| compound | space group | case | functional | remark | result | measured |
|---|---|---|---|---|---|---|
| chalcopyrite CuBS₂ | - | - | revM11 | - | theoretical largest energy gap near the Fermi level 7.633 eV; theoretical energy gap between occupied and unoccupied states 7.633 eV | band gap 3.61 eV (powder, UV-Vis diffuse reflectance) |
| monoclinic Hg₄Zn₂Se₃Te₃ | Pm | arsenic dopant on a tellurium site (next to 4 Hg), substitution level 1/6 | r2SCAN | - | a 7.520 angstrom; lattice parameter b 4.332 angstrom; cell length c 10.81 angstrom; average distance from the dopant site to its 4 nearest neighbors 2.565 angstrom; relative change in mean atomic volume -2.141 % | - |
| cubic Ba₄Cu₃O₆Se | Im-3m | neutral copper vacancy, 28-atom cell, μi = μi(pure element) | r2SCAN+rVV10 | - | E_form 1.66 eV | - |
| orthorhombic BaCaZnSb₂ | Cmc2₁ | bismuth dopant on an antimony site (8-fold site), substitution level 1/12 | PBEsol+D3 | doubtful: it includes the strain energy of another functional's geometry | substitution energy E_sub 0.39 eV | - |
| cotunnite PbCl2 | Pnma | - | HSE06 | - | theoretical electronic band gap 4.13 eV | band gap 4.88 eV (orthorhombic, 298 K) |
| hexagonal Sc₃Zn₄Si₂ | P-62m | - | HSE06 | - | N(E) within ~0.2 eV of EF 0.278 states/eV per atom | - |
| monoclinic Ag₂In₂GeO₆ | C2/m | nitrogen dopant on an oxygen site (4-fold site), substitution level 1/18 | r2SCAN | - | a 5.438 angstrom; lattice parameter b 9.494 angstrom; cell length c 6.232 angstrom; average distance from the dopant site to its 4 nearest neighbors 2.066 angstrom; relative change in mean atomic volume -0.252 % | - |
| Ga₃TeSeS | - | aluminum dopant on a gallium site (next to 1 Ga, 1 S and 2 Te) in a sheet, dopant: Al, 16.7% | HSE06 | doubtful | ionization potential (IP) 5.80 eV | - |
| orthorhombic AgCd₂GaS₄ | Pmn2₁ | - | PBEsol+D3(BJ) | - | theoretical largest energy gap near the Fermi level 1.183 eV; theoretical energy gap between occupied and unoccupied states 1.183 eV | band gap 2.28 eV (single crystal, 297 K, optical absorption edge) |
| hexagonal CrSnO₂ | P6₃/mmc | neutral tin-on-chromium antisite, 32-atom supercell | PBEsol | - | N(E) within ~0.4 eV of EF 0.154 states/eV per atom; DOS spin polarization near EF 14.55 %; total spin moment ms of the cell 20.62 μB; maximum spin magnetic moment on a single atom 2.550 μB | - |
| orthorhombic Ni₂InSn | Pmm2 | silver dopant on a nickel site (site 1 of 4), substitution level 1/12 | r2SCAN+SOC | doubtful: the average over energy may be far from the value at the Fermi level itself, and can even change the other way | N(E) within ~0.4 eV of EF 0.485 states/eV per atom | - |
| (11-20) trigonal SrSnTeO₆ surface | P312 | thickness t = 8.0 Å | HSE06 | - | theoretical minimum direct band gap 3.426 eV | - |
| SrTeO4 | - | (100) film, about 8 Å thick, with S for the outermost O | HISS | - | theoretical minimum direct band gap 0.441 eV | - |
| trigonal Mg₂Zn₆S₅Se₃ | P3m1 | aluminum dopant on a zinc site (site 3 of 6), substitution level 1/18 | r2SCAN | - | a 3.948 angstrom; cell length c 25.74 angstrom; average distance from the dopant site to its 4 nearest neighbors 2.341 angstrom; relative change in mean atomic volume 0.943 % | - |
| K2LiBO3 | P1 | - | r2SCAN | - | theoretical largest energy gap near the Fermi level 4.480 eV; theoretical energy gap between occupied and unoccupied states 4.480 eV | - |
| Hf4Ta4Mn7Ru | P-43m | - | r2SCAN | - | ρ 13.34 g/cm^3; mean nearest-neighbor separation 2.676 angstrom; a 6.210 angstrom; average distance from Mn to its 8 nearest neighbors 2.685 angstrom; average distance from Ru to its 8 nearest neighbors 2.713 angstrom | - |